Calculated properties

With GGA-PBE, we obtain for BiSbS₃ in C2 (biaxially strained by +3.6% in the (100) plane) a calculated smallest direct gap of 1.440 eV. Calculations on Ge₂BiAsTe₅ in P3m1 with HSE06@PBE yield a calculated band gap of 0.49 eV. In the lab, Nb (Im-3m) shows a volume of 17.98 Å³/atom (diffraction). With GGA-PBE, we obtain for Nb in Im3̄m a volume of 18.0 Å³/atom. With GGA-PBEsol, we obtain for Al₂AsSb in P3m1 (biaxially strained by -1% in the (0001) plane) a strain normal to the (0001) plane of 0.498 %. Calculations on Cu₆PbSb in P4/mmm with vdW-DF2 yield a density of states within about 0.2 eV of the Fermi level of 0.290 states/eV per atom. With MEAM (force field), we obtain for Si₅C₃ in Cm (+1.5% shear, axes [001] and [010]) an energy relative to the unstrained cell of 0.809 meV/atom and a shear stress of 1.368 GPa. With RPBE, we obtain for Cs₂ZrF₄Br₂ in P4/mmm (remark: doubtful: it includes the strain energy of another functional's geometry) a formation energy of -2.41 eV/atom. Calculations on In₇GaAsSb₇ in R3m (-1.2% [0001] uniaxial strain) with GGA-PBE yield a lattice constant a of 4.638 Å, a lattice constant c of 89.38 Å, a density of 5.386 g/cm³, a mean distance to the nearest neighbour of 2.797 Å, a shortest distance from Ga to its first shell of neighbours of 2.692 Å and a longest distance from Ga to its first shell of neighbours of 2.781 Å. Calculations on Co₂Ni₂GeSi₃ in Pm (lattice parameters set to Co₂Pt₂GeSi₃ values) with r²SCAN yield a calculated band gap of 0.00 eV. Calculations on ZnCdW2O8 in P2 (+0.8% uniaxial strain along [100]) with r²SCAN yield a mean electron effective mass of 1.96 m_e. Calculations on monoclinic GaAlO3 in C2/m (-1% biaxial strain in the (001) plane) with AM05 yield a hole mass (harmonic mean over directions) of 3.402 m_e. Calculations on a two-dimensional (2D) nanosheet of BiSBr (strained +0.75% along both in-plane axes) with HSEsol yield a calculated smallest direct gap of 2.336 eV.